First-principles data

At the DD-r²SCANH level, platinum dinitride (Pa$\bar{3}$, cubic) shows a theoretical largest E$_{g}$ near the Fermi energy of 1.883 eV and a theoretical energy gap between occupied and unoccupied states of 1.883 eV.
At the DD-r²SCANH level, Be4CdZn3Te8 (P3m1) shows a theoretical largest E$_{g}$ near the Fermi energy of 2.439 eV and a theoretical energy gap between occupied and unoccupied states of 2.439 eV.
According to hybrid DFT (HSE06), a gallium substitutional on zinc (site 3 of 3) in cadmium zinc telluride (CdZn$_{5}$Te$_{6}$) (P$\bar{4}$m2, tetragonal) (on 1 of 10 sublattice sites) has a theoretical largest E$_{g}$ near the Fermi energy of 1.341 eV and a theoretical energy gap between occupied and unoccupied states of 0.000 eV.
At the hybrid DFT (HSE06) level, a lanthanum substitutional on hafnium in scheelite-type hafnium germanate (on 1 of 4 sublattice sites) shows a theoretical largest E$_{g}$ near the Fermi energy of 4.987 eV, a theoretical energy gap between occupied and unoccupied states of 0.458 eV, a total magnetic moment per cell of 1 Bohr magnetons and a highest spin magnetic moment among all atomic sites of 0.328 Bohr magnetons.
At the hybrid DFT (HSE06) level, CSiO$_{4}$ (P2$_{1}$, monoclinic) shows a theoretical largest E$_{g}$ near the Fermi energy of 8.517 eV and a theoretical energy gap between occupied and unoccupied states of 8.517 eV.
According to hybrid DFT (HSE06), a neutral arsenic-on-phosphorus antisite (site 1 of 2) in ordered GaP$_{0.75}$As$_{0.25}$ (Cmc2$_{1}$, orthorhombic) (32-atom supercell) has a theoretical largest E$_{g}$ near the Fermi energy of 1.929 eV and a theoretical energy gap between occupied and unoccupied states of 1.929 eV. When GaP0.75As0.25 (alloy, F-43m) is measured, the band gap is 2.12 eV (300 K, indirect, single-crystal epitaxial film, optical measurement).
According to DFT (PBEsol), a nitrogen substitutional on oxygen (site 1 of 2) in strontium zincate (Pna2$_{1}$, orthorhombic) (on 1 of 16 sublattice sites) (remark: doubtful: it relaxed to a cell whose proportions differ from the given one's by over 8%) has a theoretical largest E$_{g}$ near the Fermi energy of 1.162 eV and a theoretical energy gap between occupied and unoccupied states of 0.509 eV. When SrZnO2 (Pnma) is measured, the band gap is 3.95 eV (nanostructure, optical absorption edge).
According to MS1, a neutral O vacancy (site 1 of 3) in Mg5Zn3O8 (F222) (32-atom cell) has a theoretical largest E$_{g}$ near the Fermi energy of 2.584 eV and a theoretical energy gap between occupied and unoccupied states of 2.584 eV.
At the rVV10 level, indium aluminum fluoride (In$_{2}$AlF$_{5}$) (C2/c, monoclinic) shows a theoretical largest E$_{g}$ near the Fermi energy of 2.257 eV and a theoretical energy gap between occupied and unoccupied states of 2.257 eV.
According to r²SCAN+rVV10, a neutral oxygen vacancy defect in radium iron tantalum oxide (Ra$_{2}$FeTaO$_{6}$) (Fm$\bar{3}$m, cubic) (40-atom supercell) (remark: not the ground state) has a theoretical largest E$_{g}$ near the Fermi energy of 0.209 eV and a theoretical energy gap between occupied and unoccupied states of 0.000 eV.
At the ωB97X level, NiWO4 (P2/c) (remark: not the ground state) shows a theoretical largest E$_{g}$ near the Fermi energy of 8.344 eV, a theoretical energy gap between occupied and unoccupied states of 8.344 eV and a highest spin magnetic moment among all atomic sites of 1.737 Bohr magnetons. Measurements on NiWO4 (P2/c) find a band gap of 3.0 eV (monoclinic wolframite, powder, 300 K, optical absorption) and an ordered moment of 2.25 μB (for Ni, by neutron diffraction, on a single crystal).
At the r²SCAN+rVV10 level, a neutral magnesium-on-selenium antisite (site 2 of 2) in MgMnSe$_{2}$O$_{8}$ (I$\bar{4}$m2, tetragonal) (36-atom supercell) shows a theoretical largest E$_{g}$ near the Fermi energy of 0.766 eV and a theoretical energy gap between occupied and unoccupied states of 0.509 eV.
According to vdW-DF-C09, a neutral tin vacancy defect in a sheet of tin hafnium fluoride (Sn$_{2}$HfF$_{8}$) (33-atom supercell) has a theoretical largest E$_{g}$ near the Fermi energy of 4.275 eV and a theoretical energy gap between occupied and unoccupied states of 4.275 eV.
At the r²SCANh level, CsYZnTe3 (Cmcm) shows a theoretical largest E$_{g}$ near the Fermi energy of 2.346 eV and a theoretical energy gap between occupied and unoccupied states of 2.346 eV.
According to hybrid DFT (HSE06), a silicon substitutional on nitrogen (3-fold site) in strontium nitride (SrN$_{6}$) (Fddd, orthorhombic) (on 1 of 36 sublattice sites) (remark: doubtful: the cell isn't fully relaxed) has a theoretical largest E$_{g}$ near the Fermi energy of 1.641 eV, a theoretical energy gap between occupied and unoccupied states of 1.641 eV, a total magnetic moment per cell of 1 Bohr magnetons and a highest spin magnetic moment among all atomic sites of 0.215 Bohr magnetons.
According to DD-RSH-CAM, tetragonal platinous sulfide has a theoretical largest E$_{g}$ near the Fermi energy of 1.695 eV and a theoretical energy gap between occupied and unoccupied states of 1.695 eV. As measured, PtS (P42/mmc) has an optical gap of 0.8 eV (298 K).